Calculated properties

At the r2SCAN level, NbTaHf in Imma, #74 (on the lattice of HfTaW) (remark: doubtful) shows an electron-phonon coupling constant λ of 1.765 and a 300 K electron mean free path of 0.833 nm. Experiment gives unstrained NbTaHf (alloy, Im-3m) an electron–phonon coupling constant of 0.868 (by McMillan's formula, McMillan formula).
According to LDA, KPS in P21/m, #11 (remark: without LO-TO splitting) has a maximum zone-center phonon frequency (no LO-TO splitting) of 551 cm⁻¹.
At the r2SCAN+D3(BJ) level, Ga2Se3 (gallium(III) selenide) in C2/m, #12 shows an a-axis length of 13.48 Å, a unit-cell edge length b of 3.689 Å, a c lattice constant of 10.17 Å, a density ρ of 4.986 g/cm³, a nearest-neighbor distance averaged over all atoms of 2.399 Å and an angle β between the conventional lattice vectors a and c of 97.46 °.
At the HSE06 level, SrAgPdSi2 in I-4m2 shows a bulk modulus K of 90 GPa.
At the HSE06 level, La2BaO4 in Fd-3m, #227 shows an elastic stiffness constant C44 of 40.51 GPa, a νH of 0.351, a polycrystalline longitudinal elastic wave velocity vl of 4.939 km/s, a polycrystalline shear wave velocity of 2.368 km/s and a Debye temperature ΘD from the average sound velocity of 289.8 K.
According to SG4, As2S2Se in R-3m, #166 has a computed electronic band gap of 0.66 eV. In the lab, As2S2Se (amorphous) shows an optical gap of 2.1 eV.
At the r2SCAN level, Mg2CdZn3O6 in P3m1 (+0.8% biaxial strain in the (10-10) plane) shows a strain-induced change in total energy of 1.232 meV/atom and an average in-plane stress (tensile positive) of 2.408 GPa.
According to r2SCAN, CdCu2SiS2Te2 in C2, #5 has a V/N of 23.2 Å^3/atom.
According to LDA, delafossite AgInO2 in R-3m (-1.2% uniaxial strain along [1-100]) has a strain-induced change in total energy of 0.816 meV/atom and a tension-positive uniaxial stress of -1.523 GPa.
At the PBEsol level, AcSBr in P4/nmm, #129 (-2.4% uniaxial strain along [001]) (remark: without LO-TO splitting) shows a maximum zone-center phonon frequency (no LO-TO splitting) of 252 cm⁻¹.
At the PBEsol level, TiRu2HfO8 in Cmm2, #35 shows a lowest Γ-point phonon frequency excluding acoustic modes (imaginary reported as negative) of 119.7 cm⁻¹.
At the evGW@r2SCAN level, Zn2SnCdTe4 in I-4, #82 (-0.75% uniaxial strain along [001]) shows a computed minimum direct band gap of 2.064 eV.
According to PBEsol, RbPTe3 in Immm, #71 has a V/N of 32.2 Å^3/atom.
According to PET-OMat-S (machine-learned potential), Pb4S2SeTe in C2/m has a V/N of 29.8 Å^3/atom.
According to HSEsol, Sn2GeSTe2 in P3m1 (at 2 GPa) has a computed electronic band gap of 0.43 eV.
At the PET-OMat-S (machine-learned potential) level, ZrTiPd in Cmcm shows a V/N of 18.3 Å^3/atom.